At the HSE06 level, In3P2As [C222] shows a calculated band gap E_g of 1.01 eV.

According to HSE06, Ti2ZnN [P6_3/mmc] (-1% biaxial strain parallel to (0001)) (remark: without LO-TO splitting) has a highest Γ-point phonon frequency of 644 cm-1.

At the PET-OMat-S (machine-learned potential) level, Ti3IrCo2 [P4/mmm] (remark: without LO-TO splitting) shows a highest Γ-point phonon frequency of 279 cm-1.

At the PBEsol level, Ca2AgAl7 [P-4m2] shows a bulk modulus K of 64 GPa.

According to rigid-ion Morse (force field), ordered Mg0.5Zn0.5O [Pmmn] (at a pressure of 8 GPa) has a mean atomic volume of 8.9 Å3/atom.

According to HSE06, BaCaAgAu2 [I-4m2] has a calculated band gap E_g of 0.00 eV.

At the LDA level, Ba3B2Ti3O12 [P-62m] (remark: doubtful: it includes the strain energy of another functional's geometry) shows a formation enthalpy of -3.44 eV atom⁻¹.

At the WC level, WPt2Cu [P4/mmm] (-1.5% biaxial strain parallel to (100)) shows an electronic density of states near the Fermi level (within about 0.2 eV) of 0.451 states/eV per atom and a mean magnitude of the group velocity on the Fermi surface of 5.416 10⁵ m/s.

According to MS2, CuNiSb [F-43m] has a mean atomic volume of 15.7 Å3/atom.

At the PET-OMAD-S (machine-learned potential) level, Hf2SnSb3 [P-4m2] shows a mean atomic volume of 23.2 Å3/atom.

As measured, unstrained InN (P63mc) has a volume of 15.39 Å³/atom (diffraction). At the HSE12s level, cubic InN (-1.5% biaxial strain parallel to (110)) shows a mean atomic volume of 15.0 Å3/atom.

According to r2SCAN, Lu3ScTe3O4 [Amm2] has a mean atomic volume of 19.0 Å3/atom.

According to PBEsol, VB4 [Immm] (remark: without LO-TO splitting) has a highest Γ-point phonon frequency of 886 cm-1.

At the PBEsol level, La2Y2O4TeSe [Amm2] (remark: doubtful) shows an electron band mass of 3.92 m₀.

At the HSEsol level, MgCdMn4Te6 [P3m1] (remark: not the ground state) shows a highest spin magnetic moment among all atomic sites of 4.550 μB.

According to PET-OMat-S (machine-learned potential), Mg3CdSTe3 [R3m] has a mean atomic volume of 31.8 Å3/atom.

According to PET-OMat-S (machine-learned potential), ZrPt6Si4 [P-6m2] has a mean atomic volume of 15.6 Å3/atom.

At the PBEsol level, AuGaS2 [P42/m] (on the lattice of AuAlS2) shows a lowest zone-centre optic mode frequency (negative when imaginary) of 48.41 cm-1, an ε_∞ (isotropic average) of 5.345, a direction-averaged n(0) of 2.312 and an extraordinary minus ordinary refractive index of 0.158.

According to r2SCAN, Ga3Al2N4P [Cm] (+2% biaxial strain in the (010) plane) has a total energy per atom referenced to zero strain of 11.19 meV/atom and a half-trace of the in-plane stress tensor (compression negative) of 7.061 GPa.

At the HSE06 level, spinel CdIn2O4 [Fd-3m] (+1% uniaxial strain along [001]) shows a lowest zone-centre optic mode frequency (negative when imaginary) of 89.35 cm-1.

At the PBEsol level, Pt3AuAl8 [Pm-3m] shows a formation enthalpy of -0.78 eV atom⁻¹.

At the r2SCAN level, Mg2Si [Fm-3m] (+3% (110) biaxial strain, out-of-plane dimension fixed) shows an avg. NN distance r_NN of 2.770 Å, a d_min(Mg–first shell) of 2.770 Å and a first-shell Mg bond distance (max.) of 2.820 Å.

According to HSE06, ZnNi2Si2 [I4/mmm] has an electronic density of states near the Fermi level (within about 0.2 eV) of 0.336 states/eV per atom.

At the r2SCAN+D4 level, AcSCl [F-43m] shows a static relative permittivity of 11.7.